Simulation summary

L12 PtCu₃, Pb dopant on a Pt site (PbPt), 1 in 8 | DFT (PBEsol) | DOS within ~0.4 eV of EF 0.321 states/eV per atom
Ni2AuCuSn4 (P-3m1), (10-10) surface, 7.0 Å film | MACE-MPA-0 (machine-learned potential) | surface energy γ 0.7 J/m2
Ag₃GaAl₂ (Pmmn), neutral Al vacancy (VAl), 24-atom cell, from the pure elements | PET-OMat-S (machine-learned potential) | defect formation enthalpy ΔHf 0.5 eV
B₆C (R-3m), Ge dopant on a B site (GeB) (next to 1 C), 1 in 48 | DFT-LDA | DOS within ~0.4 eV of EF 0.081 states/eV per atom
SrPd₂Al (Pmmn) | r2SCAN meta-GGA | DOS within ~0.2 eV of EF 0.315 states/eV per atom
IrRh₂Ni₂Al₅ (R3m), (11-20) face, 8.3 Å film | HSE06 hybrid DFT | DOS within ~0.2 eV of EF 0.319 states/eV per atom
Fe2RuCo5Ni2 (Cm) | r2SCAN meta-GGA | total magnetic moment per atom 1.6 Bohr magnetons per atom
Ga₃NP₂ (I-4m2), neutral N-on-P antisite (NP), 30-atom cell | HSE06 hybrid DFT | calculated maximum gap around the Fermi energy 1.103 eV | calculated E_gap (HOMO-LUMO) 1.103 eV
La₂Ir₂Cu (Immm), (100) face, 4.3 Å film | DFT (PBEsol) | surface energy γ 1.2 J/m2
Hf₃Si (I4/mmm), neutral Hf vacancy (VHf) (site 1 of 2), 36-atom cell | optPBE-vdW | DOS within ~0.4 eV of EF 0.857 states/eV per atom
In₆AlP₇ (C2), Ga dopant on an In site (GaIn) (site 3 of 3), 1 in 12 | HSE06 hybrid DFT (remark: doubtful: it includes the strain energy of another functional's geometry) | substitution energy E_sub -0.2 eV
PtNb2S6 (C2/m) | rev-vdW-DF2 | calculated Eg 0.0 eV
fergusonite LaNbO4 (C2/c), V substituting for La, 1 in 4 | HSE06 hybrid DFT (remark: doubtful) | calculated maximum gap around the Fermi energy 3.344 eV; vs experiment: undoped LaNbO4 (monoclinic fergusonite, C2/c): band gap = 4.35 eV (powder, UV-vis diffuse reflectance)
InGa₄As₄Sb (Imm2), (100) face, 8.3 Å film | DFT (PBEsol) | ionization potential (IP) 4.7 eV
La₂Pd₂In (P4/mbm), (100) face, 11.7 Å film | r2SCAN meta-GGA | vacuum work function 2.8 eV
Ag₃SeF₂ (Immm), (010) face, 10.3 Å film | HSE06 hybrid DFT (remark: doubtful: it includes the strain energy of another functional's geometry) | surface energy γ 0.2 J/m2
HfVBr6 (P-31m), S substituting for Br, 1 in 18 | r²SCAN+D3(BJ) | lattice parameter along the a axis 6.592 Å | length of lattice vector c 6.325 Å | average bond length at the dopant site (2 nearest neighbors) 2.334 Å | volume change per atom -1.269 %
InGaSTe (P-6m2), P dopant on a Te site (PTe), 1 in 8 | vdW-DF2 | calculated E_gap (HOMO-LUMO) 0.000 eV
CaLaIr (Pnma), neutral La vacancy (VLa), 24-atom cell, from the pure elements | DFT (PBEsol) | defect formation enthalpy ΔHf 2.5 eV
AgGaO₂ (Pna2₁), (100) face, 13.6 Å film | DFT (PBEsol) | surface energy γ 0.9 J/m2
BaGe6 (P21/m) | DFT (PBEsol) | DOS within ~0.4 eV of EF 0.315 states/eV per atom
KClF₆ (R-3), Br dopant on a Cl site (BrCl), 1 in 4 | HSE06 hybrid DFT (remark: doubtful: it includes the strain energy of another functional's geometry) | substitution energy E_sub -2.9 eV
NbRh (Pmma), Ni dopant on a Rh site (NiRh) (site 2 of 2), 1 in 12 | DFT (PBEsol) | substitution energy E_sub 0.6 eV
CoNi₂, (0001)-oriented slab, about 12 Å thick ({111} on the underlying cubic axes), with Cu for the outermost Ni | PBEsol+SOC | total magnetic moment per atom 0.7 Bohr magnetons per atom
Hf2TiVN4 (R-3m), O substituting for N (next to 3 Hf and 3 V), 6.25% O | DFT (PBEsol) (remark: doubtful) | maximum spin magnetic moment on a single atom 1.002 μ_B
Co₃Pt₅ (P4/mmm), (110) face, 9.5 Å film | r2SCAN meta-GGA | total magnetic moment per atom 1.0 Bohr magnetons per atom
Ba₂LaNbO₆ (P2₁/c), neutral O vacancy (VO) (site 3 of 3), 40-atom cell | HSE06 hybrid DFT (remark: doubtful: the moment doesn't fit the electron count, so bands are partly filled on this k-mesh) | calculated maximum gap around the Fermi energy 3.253 eV | calculated E_gap (HOMO-LUMO) 0.000 eV | total spin magnetic moment of the cell 1 μ_B | maximum spin magnetic moment on a single atom 0.069 μ_B
Mg₈SiGe₃O₁₆ (Pm) | rigid-ion Morse (force field) | bulk elastic modulus 114 GPa
MgLa₂MnO₆ (R-3), (11-20) face, 5.5 Å film | PBEsol+DMFT | calculated Eg 1.8 eV
Ti₁₀PdSb₅ (C2), neutral Ti-on-Sb antisite (TiSb) (next to 2 Pd and 8 Ti), 32-atom cell | r²SCAN+SOC | DOS within ~0.4 eV of EF 0.903 states/eV per atom
HgZn3Te4 (Cm) | DFT (PBEsol) | hole effective mass (harmonic mean over directions) 0.119 m₀ | shear modulus (VRH average) 20.94 GPa | Hill-averaged Young's modulus 54.83 GPa | Poisson's ratio (Hill) 0.309 | aggregate compressional wave velocity VP 3.441 km s⁻¹
CaY₆Se₈ (Fm-3m), neutral Ca vacancy (VCa), 60-atom cell, from the pure elements | HSE06 hybrid DFT (remark: doubtful: it includes the strain energy of another functional's geometry) | defect formation enthalpy ΔHf 1.9 eV